Ti2Nb4N3Cl4F2 (space group C2/m) | r²SCAN+D4 | volume per atom 15.7 Å3/atom
NaBF4 (space group I-4) | r2SCAN meta-GGA | magnetization M 0.00 μB/atom
intermetallic Ni4CuGa3 (space group Cmmm) | r2SCAN meta-GGA | shear modulus G 65 GPa | Young's modulus 174 GPa
MgCN2 (space group R-3m) | a calculation of effective masses (r²SCAN on HSE06's structure, without spin-orbit coupling) | vertical energy spacing from the valence band edge to the next band below 0.00 eV
Ta10Ge6Si (2-1-12) (space group P-31m) | r2SCAN meta-GGA | surface energy 1.85 J/m2
barium niobium oxide (BaNb2O6) (space group P-3) | HSE06 hybrid DFT | calculated min. direct gap 5.55 eV | calculated band gap with SOC 5.34 eV; vs experiment: BaNb2O6 (C2221): band gap = 3.84 eV (powder, diffuse reflectance), band gap = 3.77 eV (powder, diffuse reflectance)
Cu12Al (space group Im-3), (310) surface | r2SCAN meta-GGA | WF 4.74 eV
cesium copper niobium telluride (Cs2CuNbTe4) (space group C2), neutral vacant Cu site, Cu-rich | r2SCAN meta-GGA | formation energy E_f 1.27 eV
calcium cadmium oxide (Ca3CdO4) (space group I4/mmm) | r2SCAN meta-GGA | volume per atom 13.6 Å3/atom
Ga3Zr8Si5Te8 (space group P-4m2) | r2SCAN meta-GGA | bulk modulus 41 GPa
SrLu3Zr8N12 (space group P2/m) | r2SCAN meta-GGA | magnetization M 0.00 μB/atom
zirconium niobium gallium boride (Zr3Nb2Ga3B) (space group P6_3/mcm) | r2SCAN meta-GGA | volume per atom 17.1 Å3/atom
CsCu2NbO4 (space group I4/mcm) | r2SCAN meta-GGA | volume per atom 21.7 Å3/atom
CdGa4Sb4Se (space group R3m) | r²SCAN+rVV10 | crystal density 5.59 g/cm³ | energy relative to the most stable decomposition products 7 meV/atom | atomization energy per atom 3.04 eV per atom
Hf16Ti6IrAsO48 (space group Cmmm) | r2SCAN meta-GGA | shear modulus G 107 GPa | Young's modulus 278 GPa
copper tantalum niobium oxide (Cu13Ta6Nb6O36) (space group C2/m), compare: mixture | PBEsol against the same mixture relaxed again | PBEsol energy relative to the mixture of competing phases 63 meV/atom